[optB88-vdW] molybdenum monocarbide [P63/mmc, #194]: enthalpy of formation = -0.12 eV/atom; vs lab value: MoC (simple hexagonal, P-6m2): formation enthalpy -8.4 kJ/mol, or -0.0435 eV/atom (298 K)
[r2SCAN+rVV10] Ag1 Au1 Ga6 [R-3m, #166] (remark: doubtful: it includes the strain energy of another functional's geometry): enthalpy of formation = 0.08 eV/atom
[TPSS] Ba2ZrTiO6 [Fm-3m] (remark: doubtful: it includes the strain energy of another functional's geometry): enthalpy of formation = -3.30 eV/atom
[DFT-PBE] Se2 Sn1 Zn1 [P4/mmm, #123]: enthalpy of formation = -0.03 eV/atom
[DFT-PBE] Cu1 Ga1 Se1 Te1 [I212121, #24] (remark: doubtful: it includes the strain energy of another functional's geometry): enthalpy of formation = -0.36 eV/atom
[DFT-PBE] wurtzite GaN [P63mc]: enthalpy of formation = -0.44 eV/atom; vs lab value: formation enthalpy -160 kJ/mol
[revPBE+D3(BJ)] β-Si3N4 [P63/m], started as P63/m (remark: doubtful: it includes the strain energy of another functional's geometry): enthalpy of formation = -1.18 eV/atom; vs lab value: formation enthalpy -828 kJ/mol (powder, 298.15 K, fluorine combustion calorimetry)
[SevenNet-l3i5 (machine-learned potential)] Al3 Co1 [P42/mnm, #136]: enthalpy of formation = -0.41 eV/atom; vs lab value: Al3 Co1 (phase not stated): formation enthalpy -36.4 kcal/mol (298 K)
[DFT (LDA)] Al2 O6 Pb1 Sr1 [P4/mmm, #123] (remark: doubtful: it includes the strain energy of another functional's geometry): enthalpy of formation = -2.56 eV/atom
[DFT-PBEsol] Cl1 Co2 N1 [P-4m2, #115] (remark: doubtful): enthalpy of formation = -0.01 eV/atom
[DFT (r2SCAN)] Nb1 O6 Pb2 Sc1 [P4/mmm, #123]: enthalpy of formation = -2.48 eV/atom
[DFT (LDA)] As1 B3 P2 [Cmc21, #36] (remark: doubtful: it includes the strain energy of another functional's geometry): enthalpy of formation = -0.29 eV/atom